hexagonal C40 TiSi2, -1% biaxial strain in the (10-10) plane | PBEsol | volume 13.6 Å³/atom [experiment: unstrained TiSi2 (Fddd): volume = 14.14 Å³/atom (diffraction)]
C2H12In2N2 (P21/c, no. 14) | HSE06+D3(BJ) | calculated smallest direct gap 5.227 eV
MnRh4CuGa2 (P4/mmm, no. 123) | rMS-RPBEl | density of states within about 0.2 eV of the Fermi level 0.757 states/eV per atom | spin polarisation near the Fermi level 46.15 % | largest spin moment on one atom 3.607 μB
NbIr2Cu3Al2 (P3m1) | PBEsol | volume 14.5 Å³/atom
Cu2SiSe3 (Cc, no. 9) | HSE06 | electron effective mass 0.16 m_e
Au3Cu (Pmmn, no. 59), +1.6% biaxial strain in the (001) plane, other dimensions held | r2SCAN | density of states within about 0.2 eV of the Fermi level 0.299 states/eV per atom | energy relative to the unstrained cell 7.789 meV/atom | mean in-plane stress, positive in tension 4.528 GPa
CdZn3Se3Te (R3m, no. 160), on the lattice of MgZn3Se3Te | r2SCAN | hole mass (harmonic mean over directions) 0.279 m_e
Ag2In2GaSn3 (C222), -1% biaxial strain in the (100) plane | HSEsol (remark: doubtful: it relaxed to a cell whose proportions differ from the given one's by over 8%) | volume 22.4 Å³/atom
Mg2SnGeP4 (I-4, no. 82) | PBEsol | elastic Debye temperature 343.7 K
SrBi2TiO6 (R3) | HSE06 | lattice constant a 5.892 Å | lattice constant c 15.00 Å | density 7.176 g/cm³ | mean distance to the nearest neighbour 2.091 Å | shortest distance from Bi to its first shell of neighbours 2.173 Å | longest distance from Bi to its first shell of neighbours 2.379 Å
Mg2Pb5S5Se2 (Cm) | r2SCAN | lattice constant a 18.14 Å | lattice constant b 4.087 Å | lattice constant c 10.07 Å | density 6.683 g/cm³ | mean distance to the nearest neighbour 2.758 Å | β of the conventional cell 110.9 °
Ga5AlP3As3 (P3m1, no. 156) | r2SCAN | electron effective mass 0.13 m_e